Computed values

Formula	Symmetry	Case	lab value	Method	Remark	Result
Fe-Co-Pt-Ni compound FeCoPtNi	Pmmm	-	-	PET-OMat-S (machine-learned potential)	without LO-TO splitting	ω_max(Γ) 239 cm^-1
ZrCl4	P2/c	-0.75% biaxial strain in the (010) plane	ZrCl4 (P2/c): a = 6.361, b = 7.407, c = 6.256 Å (X-ray diffraction, on the paper's own axes); unstrained ZrCl4 (monoclinic, P2/c): density 2.8 g/cm³	PBE+D3(BJ)	-	lattice parameter a 6.277 Å; lattice constant b 7.450 Å; c-axis length 6.162 Å; density 2.835 g cm⁻³; mean nearest-neighbor separation 2.393 Å; minimum distance from Cl to its nearest neighbors 2.325 Å
BaAl2HfO6	P4/mmm	at 6 GPa	-	HSE06@PBE	-	calculated minimum direct band gap 4.366 eV
InSe	P63/mmc	-	InSe (phase not stated): band gap 1.2 eV	r²SCAN+D4	-	calculated energy band gap 0.00 eV